| Formula | Space group | Case | Theory | Remark | Result | experiment |
|---|---|---|---|---|---|---|
| TiSnO4(100) | Pmn2_1, orthorhombic | 4.6 Å slab | DFT-PBEsol | - | surface formation energy 1.99 J/m² | - |
| RhCoAl2(110) | P4/mmm, tetragonal | 8.3 Å slab | WC | - | electronic DOS in a window of about ±0.2 eV centered on the Fermi energy 0.528 states/eV per atom; spin polarisation of the electronic states near the Fermi level -17.89 %; largest local magnetic moment (spin contribution) 0.396 μB | - |
| demicheleite-(Br) (BiSBr) | - | Hf at the Bi position, 1 out of 8 | DFT-PBEsol | - | computed largest spacing between adjacent energy levels near the Fermi level 1.555 eV; computed energy gap between occupied and unoccupied states 0.000 eV | undoped BiSBr (Pnma): band gap = 1.95 eV (experimental value quoted from Springer Materials) |
| AuSn4 | C2/c | As substituting for Sn, 1 in 24 | DFT (r2SCAN) | doubtful: this method may have relaxed the cell to another structure than the given one | electronic DOS in a window of about ±0.4 eV centered on the Fermi energy 0.389 states/eV per atom | - |
| SnSi3(100) | Pmma, orthorhombic | 4.0 Å layer with hydrogen surface passivation | RPBE | - | computed min. direct gap 1.955 eV | - |
| TaTiRu2 | P4/mmm | (110) surface, 6.5 Å film | PET-OMat-S (machine-learned potential) | - | surface formation energy 2.28 J/m² | - |
| EuRh2As2 | I4/mmm, tetragonal | - | DFT (r2SCAN) | - | net spin moment 1.43 μ_B/atom | - |
| CaAgGaSb2 | P3m1, trigonal | Lu at the Ca position, 1 out of 6 | DFT-PBEsol | - | unit-cell parameter a 4.527 angstrom; c-axis lattice parameter 7.266 angstrom; average distance from the dopant site to its 12 nearest neighbors 3.408 angstrom; atomic volume change ΔΩ/Ω0 -1.218 % | - |
| BiCuSeO(100) | P4/nmm, tetragonal | 4.0 Å slab | PBE+U | doubtful: it includes the strain energy of another functional's geometry | surface formation energy 0.35 J/m² | - |
| MgZnSe2 | Cm | - | DFT-PBEsol | - | computed largest spacing between adjacent energy levels near the Fermi level 1.751 eV; computed energy gap between occupied and unoccupied states 1.751 eV | - |
| GeSi3(010) | P2_1/m, monoclinic | 5.8 Å layer with hydrogen surface passivation | hybrid DFT (HSE06) | - | computed min. direct gap 3.150 eV | - |
| SnGe | R-3m, rhombohedral | neutral Ge vacancy, 28-atom host supercell, Sn-rich regime | SevenNet-0 (machine-learned potential) | - | ΔEf 0.75 eV | - |
| Ba3SrHg2Bi4 | Cm, monoclinic | - | DFT-PBEsol | - | computed band-gap energy 0.00 eV | - |
| Si3Ge3N8 | Pm, monoclinic | - | PET-OMat-S+D3(BJ) (machine-learned potential) | - | E_form -0.73 eV per atom | - |
| 3R-WS2 | R3m, rhombohedral | 2D sheet, 1L | PBE+D3(BJ) | - | average nearest-neighbour interatomic distance 2.411 angstrom; z_max − z_min of the atomic positions 3.152 angstrom; unit-cell parameter a 3.159 angstrom | - |
| fluorite-type PtAl2(111) | Fm-3m, cubic | 13.6 Å slab | DFT-PBE | doubtful: it includes the strain energy of another functional's geometry | surface formation energy 1.20 J/m² | - |